Calculated properties

compound	space group	system	method	remark	result	lab value
Pb2ZrO4	I4/mmm	at 12 GPa	MACE-MPA-0 (machine-learned potential)	-	cell volume per atom 15.0 Å^3/atom	-
MoIrSi	Pnma	-	PBEsol	-	cell volume per atom 14.0 Å^3/atom	-
BaCoS2O8	R-3	-	WC	-	maximum site-projected spin moment 2.617 μ_B	-
In3GaP2As2	Amm2	-	PBEsol	-	formation energy -0.21 eV atom⁻¹	-
HfMn2Ag3	P4/mmm	-	r2SCAN	-	formation energy 0.07 eV atom⁻¹	-
HfSiO4	I41/amd	-	AM05	-	hole effective mass mh* harmonically averaged over directions 2.243 m₀	-
Zn2In2GaGe	P1	-	PBEsol	-	formation energy 0.06 eV atom⁻¹	-
Ag2CdGeS3Te	Pc	-	HSE06	-	cell volume per atom 25.4 Å^3/atom	-
Ca2SnPbAsP	P4mm	(001) in-plane biaxial strain of +3%	PBEsol	-	cell volume per atom 27.8 Å^3/atom	-
Co2AuCu2In	P3m1	at 4 GPa	MACE-MPA-0 (machine-learned potential)	-	cell volume per atom 13.8 Å^3/atom	-
Zr6Co4AgAu	I4/mmm	uniaxial [001] strain of +0.5%	r2SCAN	-	cell volume per atom 17.2 Å^3/atom	-
HfCo2Ga	P42/mmc	-	PET-OMat-S (machine-learned potential)	-	bulk modulus K 150 GPa	-
Zr2RuPt3Si4	P-4m2	at 10 GPa	r²SCAN+rVV10	-	density of states within about 0.2 eV of the Fermi energy 0.322 states/eV per atom	-
PtSbS	P213	-	MS-PBEl	-	optical reflectivity at a wavelength of 589 nm 40.37 %; refractive index at 589 nm 3.535; Im(ñ) at 589 nm 1.774; refractive index at 193 nm 1.904; Im(ñ) at 193 nm 2.183	-
Ba4NiNbO8	Cmmm	-	r2SCAN	-	volumetric mass density 6.370 g/cc; average nearest-neighbor distance 2.190 Å; a-axis length 5.732 Å; b-axis length 13.20 Å; c-axis lattice parameter 5.713 Å; avg. NN distance at the Nb site (6 neighbors) 1.998 Å	-
Tl2SnSe3	P-1	-	PBEsol	-	volumetric mass density 7.216 g/cc; average nearest-neighbor distance 2.733 Å; a-axis length 6.470 Å; b-axis length 7.181 Å; c-axis lattice parameter 7.957 Å; avg. NN distance at the Sn site (4 neighbors) 2.561 Å	Tl2SnSe3 (orthorhombic, Pnma): density 7.1 g/cm³ (experimental density)
YGaI2Cl2	P-1	(001) in-plane biaxial strain of +1%	vdW-DF	doubtful	electron effective mass m* 1.34 m₀	-
Zn2Al2N2SO	Pm	same cell size and shape as Zn2Ga2N2SO	vdW-DF-C09	-	hole effective mass mh* harmonically averaged over directions 0.527 m₀	-
ZnSnBi2	Pmmn	-1% uniaxial strain along [001]	MACE-MPA-0 (machine-learned potential)	-	cell volume per atom 28.2 Å^3/atom	-
phenanthrene (C14H10)	-	at 4 GPa	r²SCAN+D3(BJ)	-	computed lowest direct bandgap 2.647 eV	-
NiCuAg	Imma	at 4.5 GPa	PBEsol	-	density of states within about 0.2 eV of the Fermi energy 0.708 states/eV per atom	-
CoPd	R-3m	at 6 GPa	MN15-L	-	density of states within about 0.2 eV of the Fermi energy 0.868 states/eV per atom; mean magnitude of the group velocity on the Fermi surface 4.224 10⁵ m/s; spin polarisation near the Fermi level -75.15 %; maximum site-projected spin moment 2.185 μ_B	CoPd (phase not stated) at ambient pressure: ordered moment 2 μB (for Co, neutron diffraction)
Sr3Ga2As4	C2/c	-	HSE06	-	cell volume per atom 27.1 Å^3/atom	-
SrCoCuZn	R3m	-	r2SCAN	-	density of states within about 0.2 eV of the Fermi energy 0.580 states/eV per atom; mean magnitude of the group velocity on the Fermi surface 4.440 10⁵ m/s; spin polarisation near the Fermi level -34.19 %; maximum site-projected spin moment 1.762 μ_B	-
MgSiS3	C2/c	-	PBEsol	-	cell volume per atom 19.7 Å^3/atom	-
Nb3Ru	Pm-3n	-	HSE06	doubtful: it includes the strain energy of another functional's geometry	formation energy -0.30 eV atom⁻¹	-
Ag2AuIn4	C2/m	-	PBEsol	-	lowest optical phonon frequency at Γ (imaginary shown as negative) 48.43 cm^-1	-
Cu4Ge2TeSSe4	Cm	(010) in-plane biaxial strain of -3%	HSE12	-	computed electronic band gap 1.29 eV	-
Ca3HfTiMnO9	P3m1	-	HSE06	-	magnetic moment per atom 0.20 μ_B/atom	-
C2H12Ga2N2	P21/c	shear strain of +2.25% between the [001] and [010] directions	DD-r²SCANH	-	computed lowest direct bandgap 7.866 eV	-
MgNiC2O6	R-3	-	LAK	doubtful: it includes the strain energy of another functional's geometry	formation energy -1.95 eV atom⁻¹	-
wurtzite-stannite Cu2ZnGeSe4	-	(100) in-plane biaxial strain of -0.8%	r2SCAN	-	cell volume per atom 21.6 Å^3/atom	unstrained Cu2ZnGeSe4 (I-42m): volume 21.73 Å³/atom (diffraction)